GGA-PBE run on Ti₃Zn (space group No. 25), -0.75% biaxial strain in the (001) plane finished: volume = 16.4 A^3/atom
GGA-PBE run on Ag₂Li₃ (space group No. 123) finished: volume = 16.4 A^3/atom
PET-MAD-S 1.6+D3(BJ) (machine-learned potential) run on BiCl₁₂Cs₄Ta (space group No. 166), +1% biaxial strain in the (0001) plane finished: volume = 31.8 A^3/atom
Tersoff (force field) run on ordered Si₀.₆₂₅Ge₀.₃₇₅ (space group No. 215), -1.2% biaxial strain in the (111) plane finished: volume = 20.6 A^3/atom
GGA-PBEsol run on paraelectric lithium metaniobate (space group No. 167), -4.5% biaxial strain in the (0001) plane finished: volume = 10.0 A^3/atom; vs lab value: unstrained LiNbO3 (R-3c): volume 10.29 Å³/atom (diffraction)
WC run on Na2SiO3 (space group Cmc21) finished: volume = 12.9 A^3/atom; vs lab value: volume 12.58 Å³/atom (diffraction)
MACE-MPA-0 (machine-learned potential) run on AlIn₂Sb₃ (space group No. 156) finished: volume = 33.9 A^3/atom
SevenNet-l3i5 (machine-learned potential) run on cubic perovskite lead titanium oxide finished: volume = 12.5 A^3/atom; vs lab value: PbTiO3 (P4mm): volume 12.68 Å³/atom (298 K, diffraction)
GGA-PBE run on ordered Si₀.₅Ge₀.₅ (space group No. 51) finished: volume = 21.9 A^3/atom
GGA-PBEsol run on Co₂FeMnNi₄ (space group No. 25), +2.25% biaxial strain in the (001) plane finished: volume = 10.8 A^3/atom
r2SCAN meta-GGA run on bcc gold finished: volume = 17.7 A^3/atom; vs lab value: Au (Fm-3m): volume 16.96 Å³/atom (diffraction)
DFT-LDA run on BNi₆Sn₂ (space group No. 189) finished: volume = 11.8 A^3/atom
PET-MAD-S 1.6 (machine-learned potential) run on Au₅Cu₃Sn₈ (space group No. 10), +1% uniaxial strain along [001] finished: volume = 21.4 A^3/atom
GGA-PBEsol run on ordered Sn₀.₇₅Ge₀.₂₅O₂ (space group No. 71) finished: volume = 11.5 A^3/atom
GGA-PBEsol run on AlAsBSb (space group No. 6) finished: volume = 20.5 A^3/atom
GGA-PBE run on MnNiSb6 (space group C2/m) finished: volume = 24.8 A^3/atom